Computed values

tetragonal TaCo5Zn4 (space group P4/mmm), lattice parameters set to TaPd5Zn4 values
functional: PBEsol+DMFT
largest lasting moment of a d shell in the paramagnet: 1.279 μB
largest instantaneous moment of a d shell: 1.696 μB
mass enhancement of the quasiparticles: 4.494

Sc4IrCoPt2 (space group R-3m)
functional: MACE-MPA-0 (machine-learned potential)
remark: without LO-TO splitting
highest zone-center phonon: 249 cm⁻¹

C2H12Tl2N2 (space group P21/c)
functional: r2SCAN+D4+SOC
hole mass (harmonic mean over directions): 1.959 m_e

orthorhombic NbV2CrN4 (space group Cmmm)
functional: DFT-r2SCAN
density of states within about 0.2 eV of the Fermi level: 0.518 states/eV per atom
spin polarisation near the Fermi level: 33.85 %
largest spin moment on one atom: 2.769 μB

orthorhombic Se (elemental selenium) (space group C2221)
functional: HSE06+D3(BJ)
computed smallest direct gap: 2.059 eV
experiment: Se (P3221): smallest direct gap 1.95 eV (at an unstated temperature)

orthorhombic Mg2ZnP2 (space group Ibam)
functional: DFT-HSE06
computed smallest direct gap: 0.483 eV

CdI2-type titanium(IV) telluride, (11-20) in-plane biaxial strain of -3%
functional: HSE06+D3(BJ)
volume: 23 Å³ per atom
experiment: unstrained TiTe2 (P-3m1): volume 26.76 Å³/atom (diffraction)

orthorhombic Rh3AgCu2Al2 (space group Pmmm)
functional: DFT-PBEsol
volume: 13 Å³ per atom

Ca2CrTaO6 (space group C2/m)
functional: DFT-r2SCAN
volume: 12 Å³ per atom

TaCo4Au (space group F-43m)
functional: MACE-MPA-0 (machine-learned potential)
shear modulus (Hill average): 85.10 GPa
Young's modulus (Hill average): 227.6 GPa
elastic constant C11: 338.2 GPa
elastic constant C12: 180.9 GPa
elastic constant C44: 89.70 GPa
Poisson's ratio (Hill average): 0.337

hexagonal Co2Al (space group P63/mmc)
functional: MACE-MPA-0 (machine-learned potential)
bulk modulus: 189 GPa

orthorhombic TaAs2PO10 (space group Fmmm), under 8 GPa
functional: HSE06@PBE
computed band gap: 3.2 eV

tetragonal VNi3Se4 (space group P-42m), (001) in-plane biaxial strain of +2%
functional: DFT-r2SCAN
density of states within about 0.2 eV of the Fermi level: 1.039 states/eV per atom
energy relative to the unstrained cell: 3.578 meV/atom
mean in-plane stress, positive in tension: 1.456 GPa

hexagonal MoReTe4 (space group P-6m2)
functional: DFT (LDA)
remark: doubtful: the average over energy may be far from the value at the Fermi level itself, and can even change the other way
density of states within about 0.2 eV of the Fermi level: 0.684 states/eV per atom

keatite (silicon(IV) oxide) (space group P43212), +1.5% uniaxial deformation along [001], cell otherwise fixed
functional: non-SCC DFTB (tight binding)
energy relative to the unstrained cell: 0.279 meV/atom
uniaxial stress, positive in tension: 0.525 GPa

tetragonal Ba4PbO5 (space group I4/m)
functional: MACE-MPA-0 (machine-learned potential)
shear modulus (Hill average): 34.09 GPa
Young's modulus (Hill average): 87.81 GPa
elastic constant C11: 119.5 GPa
elastic constant C12: 45.97 GPa
elastic constant C13: 43.42 GPa
elastic constant C33: 117.0 GPa

pyrite-type GeN2 (space group Pa-3)
functional: mBJ
hole mass (harmonic mean over directions): 0.550 m_e
median energy of the optical transitions: 9.826 eV

PbFI, sheet, in-plane uniaxial ε = +2%, ⊥ shortest lattice translation
functional: GW (G0W0@r2SCAN)
computed band gap: 3.9 eV

rhombohedral Sn4S2SeTe (space group R3m)
functional: PET-OMat-S (machine-learned potential)
volume: 28 Å³ per atom

Chevrel-phase Mo3S4, uniaxial strain ∥ [1-100]: -0.75%
functional: DFT-r2SCAN
lattice constant c: 10.99 Å
density: 5.129 g/cm³
mean distance to the nearest neighbour: 2.419 Å
shortest distance from S to its first shell of neighbours: 2.414 Å
longest distance from S to its first shell of neighbours: 2.454 Å
mean transverse strain: 0.244 %
experiment: unstrained Mo3S4 (R-3): density 5.2 g/cm³ (X-ray density from lattice parameters); unstrained Mo3S4 (α, R-3): a = 9.2, c = 10.88 Å

hexagonal Sc2Hf3Fe (space group P63/mmc)
functional: DFT-r2SCAN
volume: 21 Å³ per atom

WMoS3Se, sheet, in-plane uniaxial ε = -1%, ⊥ shortest lattice translation
functional: DFT-PBEsol
remark: doubtful
electron effective mass: 0.48 electron masses

orthorhombic Ba4AsI5 (space group Immm)
functional: DFT-PBEsol
remark: doubtful
hole mass (harmonic mean over directions): 2.233 m_e

orthorhombic Fe6In2SnPb3 (space group Imm2), under 6 GPa
functional: optB86b-vdW
remark: not the ground state
density of states within about 0.4 eV of the Fermi level: 0.720 states/eV per atom
spin polarisation near the Fermi level: -35.70 %
largest spin moment on one atom: 1.976 μB